We ran r2SCAN meta-GGA on Cd₅Nb₂₂C₂₂ in I4/mmm and found that its calculated band gap E_g is 0.00 eV.

We ran HSE06 hybrid DFT on V₈Cd₅Li₄O₂₇ in P3 and found that its calculated band gap E_g is 2.10 eV.

When AlKO₂ in I4̄2d is calculated with r2SCAN meta-GGA, the calculated band gap E_g is 4.84 eV.

We ran r2SCAN+rVV10 on KMgSb in P4/nmm and found that its calculated band gap E_g is 1.72 eV.

We ran HSE06 hybrid DFT on InPt₂Se₃ in R3̄m and found that its calculated band gap E_g is 0.16 eV.

We ran HSE06 hybrid DFT on SnK₂H₂S₃ in P1 and found that its calculated band gap E_g is 2.85 eV.

When AsTeI in P3m1 is calculated with HSE06 hybrid DFT, the calculated band gap E_g is 1.39 eV.

When ZrCdO₃ in R3̄ is calculated with HSE06 hybrid DFT, the calculated band gap E_g is 4.82 eV.

When Sn₂CdSrO₆ in R3 is calculated with HSE06 hybrid DFT, the calculated band gap E_g is 2.94 eV.

When KGeCl₃ in R3c is calculated with HSE06 hybrid DFT, the calculated band gap E_g is 4.17 eV.

We ran r2SCAN+rVV10 on IrBa in P6₃/mmc and found that its calculated band gap E_g is 0.00 eV.

We ran HSE06 hybrid DFT on cubic perovskite TiBaO₃ and found that its calculated band gap E_g is 3.26 eV. As measured, TiBaO3 (Pm-3m) has a band gap of 3.41 eV (thermal gap from high-temperature equilibrium conductivity (above 600 C), conductivity minimum vs PO2).

We ran HSE06+D3 on MoSeS in P6̄m2 and found that its calculated band gap E_g is 0.99 eV. Experiment gives MoSeS (Janus 1H monolayer, P3m1) an optical gap of 1.75 eV (monolayer, 77 K, photoluminescence).

When monoclinic NbAlO₄ is calculated with HSE06 hybrid DFT, the calculated band gap E_g is 5.12 eV.

When ZnGeSbP in Cc is calculated with r2SCAN+rVV10, the calculated band gap E_g is 0.81 eV.

When HfLuRbO₄ in P2/m is calculated with r2SCAN meta-GGA, the calculated band gap E_g is 4.45 eV.

When Ag2BeSiTe4 in I-4 is calculated with HSE06 hybrid DFT, the calculated band gap E_g is 1.70 eV.

We ran r2SCAN meta-GGA on RuMg₂Ge in P6₃/mmc and found that its calculated band gap E_g is 0.00 eV.

We ran HSE06 hybrid DFT on UGeV₂O₁₀ in C2/c and found that its calculated band gap E_g is 3.48 eV.

When monoclinic AlGaO₃ in C2/m is calculated with HSE06 hybrid DFT, the calculated band gap E_g is 5.14 eV. Measurements on AlGaO3 (alloy, R-3c) find a band gap of 6.45 eV (film, XPS energy-loss onset).

We ran HSE06 hybrid DFT on zircon-type LuPO4 in I41/amd and found that its calculated band gap E_g is 7.99 eV. Measurements on it find a band gap of 8.3 eV.

We ran r2SCAN+rVV10 on Sr₁₄C₃₈P₇ in P3̄ and found that its calculated band gap E_g is 0.00 eV.

We ran HSE06 hybrid DFT on CuAg₄I₄Br in P2₁ and found that its calculated band gap E_g is 2.39 eV.

When NaScS₂O₈ in C2/m is calculated with r2SCAN meta-GGA, the calculated band gap E_g is 4.69 eV.